## Sc8SnSb5 [#82]
r²SCAN results
bulk modulus: 76 GPa

## RhPdSb4 [#14]
r²SCAN results
unscreened plasma energy of free electrons: 3.19 eV
least unscreened plasma energy over polarisations: 2.93 eV
lowest plasmon: 16.76 eV
sunlight absorbed by an opaque piece: 42 %
daylight through a 10 nm film: 14 %
width of hyperbolic range: 0.00 eV

## CaCu5P2 [#71]
r²SCAN results
states at the Fermi level: 0.29 per eV per atom

## Au2InGa3 [#115]
r²SCAN results
permittivity at 633 nm (ε1): -5.4
permittivity at 633 nm (ε2): 28

## Hf2TaIr [#123]
r²SCAN results
states at the Fermi level per eV per atom of its element (Hf 5d): 0.63
states at the Fermi level per eV per atom of its element (Ta 5d): 0.83
states at the Fermi level per eV per atom of its element (Ir 5d): 0.49

## TlCrTeO6 [#163]
r²SCAN results
sizes of spin moments (with spin-orbit coupling, Cr): 2.35 μB

## Sc3Ga2 [#140]
r²SCAN results
magnetisation: 0.030 T
spin polarisation at Fermi level: 26 %

## TlAgTe [#62]
r²SCAN+rVV10 results
formation energy: -0.2 eV/atom
experimental value: formation enthalpy = -62.8 kJ/mol, or -0.217 eV/atom (298 K, EMF)